{"compound": "In2YAl3N6", "space_group": "Cm", "system": "+0.5% biaxial strain in the (001) plane", "method": "GGA-PBE", "theoretical smallest direct gap [eV]": 1.667}
{"compound": "Mo4S5Se3", "space_group": "P3m1", "method": "GGA-PBEsol", "theoretical smallest direct gap [eV]": 1.286}
{"compound": "tetragonal Br2CuLi", "space_group": "P-4m2, tetragonal", "system": "(001) plane strained biaxially by +0.75%", "method": "GW (G0W0@PBE)", "theoretical smallest direct gap [eV]": 3.105}
{"compound": "hexagonal MoSe2Te2W", "space_group": "P-6m2, hexagonal", "system": "(0001) plane strained biaxially by -0.75%", "method": "PBE+D3(BJ)", "theoretical smallest direct gap [eV]": 0.630}
{"compound": "rhombohedral MgO6Zn5", "space_group": "R3, rhombohedral", "method": "HSE06@PBE", "theoretical smallest direct gap [eV]": 2.976}
{"compound": "tetragonal AsKMg", "space_group": "P4/nmm, tetragonal", "system": "biaxially strained by +3% in the (100) plane, cell otherwise fixed", "method": "HSE06@PBE", "theoretical smallest direct gap [eV]": 1.483}
{"compound": "orthorhombic Sb4Sr3", "space_group": "Fdd2, orthorhombic", "method": "r²SCAN", "theoretical smallest direct gap [eV]": 0.704}
{"compound": "rhombohedral In4S3Se3", "space_group": "R32, rhombohedral", "system": "biaxially strained by -3.6% in the (10-10) plane, cell otherwise fixed", "method": "r2SCANh", "remark": "doubtful: the step to a band edge, which was taken from another method's bands, may not hold here", "theoretical smallest direct gap [eV]": 0.957}
{"compound": "cubic Ba2O6SnZr", "space_group": "Fm-3m, cubic", "method": "HSE06@PBE", "theoretical smallest direct gap [eV]": 6.138, "measured": "BaZr0.5Sn0.5O3 (alloy, Pm-3m): band gap 4.2 eV (UV-vis diffuse reflectance at room temperature)"}
{"compound": "orthorhombic AlGaInP3", "space_group": "Imm2, orthorhombic", "method": "rSCAN", "theoretical smallest direct gap [eV]": 1.764}
{"compound": "orthorhombic InNaO4Sn", "space_group": "Pmc21, orthorhombic", "method": "HSEsol", "theoretical smallest direct gap [eV]": 3.251}
{"compound": "trigonal Al2As2GaP", "space_group": "P3m1, trigonal", "system": "ε = +1% along [0001], all other strain components zero", "method": "GW (G0W0@LDA)", "theoretical smallest direct gap [eV]": 1.863}
{"compound": "orthorhombic MoO9W2", "space_group": "Cmmm, orthorhombic", "system": "biaxially strained by -4.5% in the (010) plane, cell otherwise fixed", "method": "DFT-LDA", "remark": "doubtful: the gap is so narrow that the bands may be crossed or inverted", "theoretical smallest direct gap [eV]": 0.863}
{"compound": "monoclinic AlLa2O6Sc", "space_group": "C2/m, monoclinic", "system": "(100) plane strained biaxially by -1.5%", "method": "HSE", "theoretical smallest direct gap [eV]": 5.697}
{"compound": "trigonal S5Se3W4", "space_group": "P3m1, trigonal", "system": "(0001) plane strained biaxially by -3%", "method": "HSE06@PBE", "theoretical smallest direct gap [eV]": 2.233}
{"compound": "cubic O4SiSn", "space_group": "F-43m, cubic", "method": "HSE06@PBE", "theoretical smallest direct gap [eV]": 4.939}
{"compound": "orthorhombic Cu3PSe4", "space_group": "Pmn21, orthorhombic", "system": "(100) plane strained biaxially by -0.5%", "method": "mBJ", "theoretical smallest direct gap [eV]": 0.623, "measured": "unstrained Cu3PSe4 (Pmn21): band gap 1.35 eV (optical band gap)"}
{"compound": "1T-HfS2", "space_group": "P-3m1", "method": "WC", "theoretical smallest direct gap [eV]": 1.706}
{"compound": "orthorhombic Ge2I3S2Sb", "space_group": "Cmcm, orthorhombic", "system": "at 0.5 GPa", "method": "DFT-LDA", "theoretical smallest direct gap [eV]": 0.617}
{"compound": "Al3As2Sb", "space_group": "P3m1", "method": "GW (G0W0@PBE)", "theoretical smallest direct gap [eV]": 1.311}
{"compound": "quartz (O2Si)", "space_group": "P3121, trigonal", "method": "HSE06@PBE", "theoretical smallest direct gap [eV]": 8.092, "measured": "O2Si (P42/mnm): optical gap 8.75 eV (single crystal, 290 K, optical absorption threshold)"}
{"compound": "rhombohedral Ga2InO6Sc", "space_group": "R3, rhombohedral", "method": "HSE", "theoretical smallest direct gap [eV]": 4.228}
{"compound": "Cu2Sc2S3Se", "space_group": "C2", "system": "at 1 GPa", "method": "GLLB-SC", "theoretical smallest direct gap [eV]": 2.798}
{"compound": "fluorite-type O2Sn", "space_group": "Fm-3m, cubic", "method": "GGA-PBE", "theoretical smallest direct gap [eV]": 1.637, "measured": "O2Sn (rutile, P42/mnm): band gap 3.7 eV"}